With r2SCAN meta-GGA, we obtain for LiIrAs in P4/nmm a volume of 16.2 Å³/atom.
With r2SCAN meta-GGA, we obtain for LaYMgO4 in P4/nmm a formation energy of -3.44 eV/atom.
With r2SCAN meta-GGA, we obtain for NaZnF3 in R3 a density of 4.07 g/cm³, an energy above competing phases of 17 meV/atom and a cohesive energy of 3.79 eV/atom.
With r2SCAN+rVV10, we obtain for CsMn2P2 in I4/mmm a density of 4.28 g/cm³, a cohesive energy of 3.64 eV/atom and a states at Fermi level of 0.71 per eV per atom.
In experiments on LiMnO2 (Pmmn), the volume is 9.23 Å³/atom (diffraction). With r2SCAN+U+rVV10, we obtain for monoclinic LiMnO2 in C2/m a volume of 9.1 Å³/atom.
Calculations on Pr2CuSb4 in P-4m2 with DFT (PBEsol) yield a density of 7.57 g/cm³ and a states at Fermi level of 0.36 per eV per atom.
Calculations on EuPdBi in P63mc with r2SCAN meta-GGA yield a density of 10.12 g/cm³, an energy above competing phases of 37 meV/atom, a cohesive energy of 3.69 eV/atom and a states at Fermi level of 1.12 per eV per atom.
With r2SCAN meta-GGA, we obtain for UAuBi2 in P4/nmm a formation energy of -0.31 eV/atom.
With HSE06 hybrid DFT, we obtain for Rb2CrF4 in I4/mmm a narrowing of the HSE06 gap on aligning the spins of 0.44 eV and a HSE06 gap with parallel spins of 2.66 eV.
Experimentally, CsBr (Pm-3m) has a band gap of 7.3 eV. Calculations on NaCl-type CsBr with r2SCAN+rVV10 yield a computed band gap of 4.87 eV.
Calculations on CdFe2Se4 in I-4 (transition: Curie) with r2SCAN linear response yield a Curie-Weiss temperature by linear response of -1214 K and a magnon bandwidth by linear response of 171 meV.
Calculations on Mn2GeTe3 in R-3m with r2SCAN+rVV10 yield a net magnetic moment of 0.00 μB/atom.
With r2SCAN meta-GGA, we obtain for GdPtGe in P-6m2 (remark: the magnetic order is undecided) a largest atomic moment of 7.07 μB, a magnetisation of 1.38 T, a size of the spin polarisation at Fermi level of 24 % and a lead of parallel spins over the best other order of 0.0 meV per magnetic atom.
Calculations on KLiO in P4/nmm with r2SCAN meta-GGA yield a formation energy of -1.56 eV/atom.
Calculations on sulvanite Cu3NbTe4 in P-43m with r2SCAN+rVV10 yield a net magnetic moment of 0.00 μB/atom.
With DFT (PBE), we obtain for K2MnCrS4 in I-4 a volume of 26.2 Å³/atom.